{"formula": "RbLiZnS2", "sg": "C2/c, No. 15", "xc": "optB88-vdW", "atomic volume [Å³ per atom]": 22.5}
{"formula": "CsCoO2", "sg": "P4/nmm, No. 129", "xc": "hybrid DFT (HSE06)", "remark": "not the ground state", "atomic volume [Å³ per atom]": 18.2}
{"formula": "MoSi2C3", "sg": "I-4m2", "xc": "DFT (r2SCAN)", "atomic volume [Å³ per atom]": 11.3}
{"formula": "HgF2", "sg": "Fm-3m", "observed": "volume 14.17 Å³/atom (diffraction)", "xc": "SOGGA", "atomic volume [Å³ per atom]": 14.2}
{"formula": "LuSc3S4F4", "sg": "I4mm, No. 107", "xc": "hybrid DFT (HSE06)", "atomic volume [Å³ per atom]": 14.1}
{"formula": "CdSnAs2", "sg": "P-4m2, No. 115", "case": "under biaxial strain of +1.2% in the (001) plane", "xc": "PET-OMat-S (machine-learned potential)", "atomic volume [Å³ per atom]": 29.8}
{"formula": "RbY2CsS4", "sg": "P-6m2, No. 187", "xc": "hybrid DFT (HSE06)", "atomic volume [Å³ per atom]": 28.1}
{"formula": "Ga2AlN3", "sg": "I-4m2, No. 119", "xc": "PET-OMAD-S (machine-learned potential)", "atomic volume [Å³ per atom]": 11.1}
{"formula": "MgGeN2", "sg": "R-3m, No. 166", "xc": "DFT (r2SCAN)", "atomic volume [Å³ per atom]": 9.4}
{"formula": "LiSe2", "sg": "P21/c, No. 14", "xc": "hybrid DFT (HSE06)", "atomic volume [Å³ per atom]": 24.4}
{"formula": "LaRhAsF", "sg": "P4/nmm, No. 129", "xc": "DFT-PBEsol", "atomic volume [Å³ per atom]": 17.3}
{"formula": "SnGe2SSeTe", "sg": "Cm, No. 8", "xc": "DFT-PBEsol", "atomic volume [Å³ per atom]": 24.1}
{"formula": "La2TaNb3Ru4", "sg": "C222, No. 21", "xc": "HSEsol+SOC", "atomic volume [Å³ per atom]": 20.2}
{"formula": "Zr2MoPd", "sg": "Fm-3m, No. 225", "xc": "DFT (r2SCAN)", "atomic volume [Å³ per atom]": 18.3}
{"formula": "ZnGa2STe2Se", "sg": "P1", "case": "-1.6% biaxial strain in the (100) plane", "xc": "PET-MAD-S 1.6 (machine-learned potential)", "atomic volume [Å³ per atom]": 26.2}
{"formula": "Sc6SnSiO2", "sg": "Fm-3m, No. 225", "xc": "WC", "atomic volume [Å³ per atom]": 16.4}
{"formula": "CaClI", "sg": "P3m1, No. 156", "xc": "DFT (LDA)", "atomic volume [Å³ per atom]": 30.9}
{"formula": "Ti2VPt", "sg": "P4/mmm, No. 123", "xc": "rev-vdW-DF2", "atomic volume [Å³ per atom]": 15.1}
{"formula": "HgGa7", "sg": "Fm-3m, No. 225", "xc": "DFT (LDA)", "atomic volume [Å³ per atom]": 17.9}
{"formula": "Si4GeSn3", "sg": "Pmm2, No. 25", "case": "under biaxial strain of +0.8% in the (010) plane", "xc": "GFN1-xTB (tight binding)", "atomic volume [Å³ per atom]": 25.9}
{"formula": "AuCu4Ag", "sg": "F-43m, No. 216", "xc": "DFT (r2SCAN)", "atomic volume [Å³ per atom]": 13.5}
{"formula": "ThNF", "sg": "R-3m, No. 166", "case": "under biaxial strain of +0.75% in the (0001) plane", "xc": "DFT-PBEsol", "atomic volume [Å³ per atom]": 15.5}
{"formula": "BaMg4Ga2Si", "sg": "P4/mmm, No. 123", "xc": "DFT-PBEsol", "atomic volume [Å³ per atom]": 23.4}
{"formula": "Ta3PdZn2", "sg": "P4/mmm, No. 123", "xc": "hybrid DFT (HSE06)", "atomic volume [Å³ per atom]": 16.0}